First-principles data

According to PBE0, WMoS2Se2 (space group P-6m2) (at 8 GPa) has a theoretical band gap of 1.54 eV. When WMoS2Se2 (alloy, P63/mmc) is measured, the optical gap is 1.74 eV (nanostructure, UV-Vis absorbance).